Simulation summary

[vdW-DF2] monoclinic POFCl2 (space group P2_1/c, monoclinic), at a pressure of 4 GPa: calculated band-gap energy = 5.5 eV
[LDA] trigonal InGaSTe (space group P-3m1, trigonal), -1.5% (0001) biaxial strain, out-of-plane dimension fixed: calculated band-gap energy = 0.0 eV
[HSE06] CsKAuP (space group P21/m), at 2 GPa: calculated band-gap energy = 1.3 eV
[HSE06] orthorhombic GaAl2Sb3 (space group Immm, orthorhombic): calculated band-gap energy = 0.0 eV
[r2SCAN+D3(BJ)-ATM] orthorhombic LaAlO3 (space group Imma, orthorhombic), at the lattice parameters of YAlO3: calculated band-gap energy = 4.2 eV; vs experimental value: unstrained LaAlO3 (perovskite): band gap 5.6 eV (d-state bandgap)
[HSE06] Zr2Pt2GaSb (space group I-42d), +2.4% uniaxial strain along [110], other dimensions held: calculated band-gap energy = 1.3 eV
[HISS] rhombohedral ordered PbSe0.8Te0.2 (space group R-3m, rhombohedral), at a pressure of 8 GPa: calculated band-gap energy = 0.5 eV
[AM05] ZrPdPt7 (space group Fmm2): calculated band-gap energy = 0.0 eV
[HSE06] Ca3YAl8 (space group P3m1): calculated band-gap energy = 0.0 eV
[HSE12+SOC] tetragonal Cd4ZnGa (space group P4/mmm, tetragonal): calculated band-gap energy = 0.0 eV
[PBEsol] monoclinic Ta2Ti2CN3 (space group Pm, monoclinic): calculated band-gap energy = 0.0 eV
[HSE06] orthorhombic Ta2PdSi2 (space group Immm, orthorhombic), at the lattice parameters of Zr2PdSi2: calculated band-gap energy = 0.0 eV
[HISS] orthorhombic Pb2CdSSe2 (space group Imm2, orthorhombic): calculated band-gap energy = 1.1 eV
[HISS] orthorhombic GaTaO4 (space group Pnc2, orthorhombic): calculated band-gap energy = 6.0 eV; vs experimental value: GaTaO4 (P2/c): band gap 4.61 eV (powder, diffuse reflectance)
[OFR2] hexagonal AlTi5 (space group P-6m2, hexagonal), at a pressure of 10 GPa: calculated band-gap energy = 0.0 eV
[HSE06] orthorhombic SrCd2O3 (space group Immm, orthorhombic), at the lattice parameters of SrZn2O3: calculated band-gap energy = 1.4 eV
[HSE06] kesterite Cu2ZnSnSe4, (001) biaxial strain, ε = +1%: calculated band-gap energy = 0.7 eV; vs experimental value: unstrained Cu2ZnSnSe4 (kesterite, I-4): band gap 1.0 eV (approximate value)
[PBEsol+U] MgZnSe2 (space group R3m): calculated band-gap energy = 1.9 eV
[r2SCAN50] triclinic Ag2InAlTe2Se2 (space group P1, triclinic): calculated band-gap energy = 4.0 eV
[HISS] rhombohedral CaHgBr2 (space group R-3m, rhombohedral): calculated band-gap energy = 3.9 eV
[LDA] hexagonal Kr (space group P6_3/mmc, hexagonal), at a pressure of 2 GPa: calculated band-gap energy = 7.0 eV; vs experimental value: Kr (solid, Fm-3m) at ambient pressure: band gap 11.61 eV
[HSE06] tetragonal MgIn2GeN4 (space group I-42m, tetragonal): calculated band-gap energy = 2.0 eV
[HSE06] HfNbW2N4 (space group P3m1): calculated band-gap energy = 0.0 eV
[GW (G0W0@r2SCAN)] monoclinic SrTa2O6 (space group C2/m, monoclinic): calculated band-gap energy = 6.4 eV; vs experimental value: SrTa2O6 (orthorhombic, Pnma): band gap 4.4 eV
[HSE06] rhombohedral AlBAsSb (space group R3m, rhombohedral): calculated band-gap energy = 0.0 eV
[HSE06] tetragonal K2CaGeO4 (space group I-4, tetragonal): calculated band-gap energy = 5.1 eV
[GW (G0W0@r2SCAN)] orthorhombic LaScO3 (space group Imma, orthorhombic): calculated band-gap energy = 5.8 eV; vs experimental value: LaScO3 (Pnma): band gap 6.0 eV (onset of optical conductivity)
[SOGGA11] hexagonal HfSe (space group P6_3/mmc, hexagonal): calculated band-gap energy = 0.0 eV
[rev-vdW-DF2] monoclinic Sb4Se4TeS (space group P2/m, monoclinic), (001) biaxial strain, ε = -1.5%: calculated band-gap energy = 0.0 eV
[HISS+SOC] orthorhombic Al4NP2As (space group Pmm2, orthorhombic), +0.5% [001] uniaxial strain: calculated band-gap energy = 1.8 eV
[LDA] CuRh2 (space group P-3m1): calculated band-gap energy = 0.0 eV
[r2SCAN+rVV10] trigonal Hf2ZrS4Se2 (space group P3m1, trigonal): calculated band-gap energy = 0.8 eV